At the MACE-MPA-0 (machine-learned potential) level, Cr2MnZr in F-43m shows a volume per atom of 14 Å^3/atom.
According to SOGGA, Ba2LaO4Sr in C2/m has a volume per atom of 18 Å^3/atom.
At the PET-OMat-S (machine-learned potential) level, PdIn2SnBi in P3m1 shows a volume per atom of 27 Å^3/atom.
At the hybrid DFT (HSE06) level, AuInPd4 in C2/m shows a volume per atom of 16 Å^3/atom.
In the lab, NaBaBi (P-62m) shows a volume of 36.16 Å³/atom (diffraction). At the DFT (PBEsol) level, NaBaBi in P4/nmm shows a volume per atom of 36 Å^3/atom.
In the lab, unstrained LaTaO4 (Cmc21) shows a volume of 13.72 Å³/atom (diffraction). According to hybrid DFT (HSE06), lanthanum orthotantalate in I41/a ((001) plane strained biaxially by +3.6%) has a volume per atom of 15 Å^3/atom.
At the PET-OMat-S (machine-learned potential) level, CNTaW in Pmm2 shows a volume per atom of 11 Å^3/atom.
At the r2SCAN+SOC level, F6PdSc in P-1 shows a volume per atom of 14 Å^3/atom.
According to TM, Al6As5P in P-4m2 has a volume per atom of 22 Å^3/atom.
At the vdW-DF2 level, ZnGa4P4S in R3m (+0.5% biaxial strain in the (11-20) plane) shows a volume per atom of 22 Å^3/atom.
According to r2SCAN-L, B4N3P in Cm has a volume per atom of 7 Å^3/atom.
Experimentally, unstrained Ga2S3 (Cc) has a volume of 21.34 Å³/atom (294 K, diffraction). At the DFT (PBEsol) level, monoclinic Ga2S3 in Cc (-0.5% uniaxial strain along [010]) shows a volume per atom of 21 Å^3/atom.
At the DFT (r2SCAN) level, Hf2InMo in P4/mmm (under 4 GPa pressure) shows a volume per atom of 19 Å^3/atom.
In experiments on BeSiN2 (Pna21), the volume is 8.36 Å³/atom (diffraction). At the PET-OMat-S+D3(BJ) (machine-learned potential) level, chalcopyrite beryllium silicon nitride shows a volume per atom of 8 Å^3/atom.
According to PET-MAD-S 1.6 (machine-learned potential), AlGaN2 in Cm has a volume per atom of 11 Å^3/atom.
At the hybrid DFT (HSE06) level, In2BiSbS6 in Pmn21 shows a volume per atom of 25 Å^3/atom.
At the Stillinger-Weber (force field) level, Hg4Se3S in Amm2 shows a volume per atom of 29 Å^3/atom.
At the DFT (LDA) level, AlInSe3 in Cc shows a volume per atom of 26 Å^3/atom.
According to SevenNet-l3i5 (machine-learned potential), InLaNi2 in R-3m has a volume per atom of 20 Å^3/atom.
At the hybrid DFT (HSE06) level, AuSbSn2 in R-3m shows a volume per atom of 26 Å^3/atom.
At the SevenNet-l3i5 (machine-learned potential) level, AlGa3GeO8 in Cm shows a volume per atom of 11 Å^3/atom.
According to optB88-vdW, AgCdH6Rh in F-43m has a volume per atom of 9 Å^3/atom.
Measurements on SrSnO3 (Pnma) find a volume of 13.13 Å³/atom (diffraction). According to DFT (PBEsol), SrSnO3 in Cmcm has a volume per atom of 13 Å^3/atom.
At the r2SCAN+SOC level, GeSY in P4/nmm shows a volume per atom of 21 Å^3/atom.
Experiment gives NbN (Fm-3m) a volume of 10.57 Å³/atom (diffraction). According to SevenNet-0 (machine-learned potential), niobium(III) nitride in Pm-3m has a volume per atom of 13 Å^3/atom.
According to SG4, LaInSb2Te6 in Imm2 has a volume per atom of 32 Å^3/atom.
According to hybrid DFT (HSE06), AgAu2In6Ni3 in R-3 has a volume per atom of 20 Å^3/atom.
According to LAK, Ru2SiV in Fm-3m (remark: not the ground state) has a volume per atom of 13 Å^3/atom.
According to DFT (PBEsol), BaBr2O4 in Ccce has a volume per atom of 19 Å^3/atom.
According to DFT (PBEsol), CuMo2Ru in Fm-3m has a volume per atom of 14 Å^3/atom.
At the MS1 level, C3NbSi2 in I-4m2 shows a volume per atom of 12 Å^3/atom.
At the DFT (r2SCAN) level, CHf2P in P63/mmc shows a volume per atom of 15 Å^3/atom.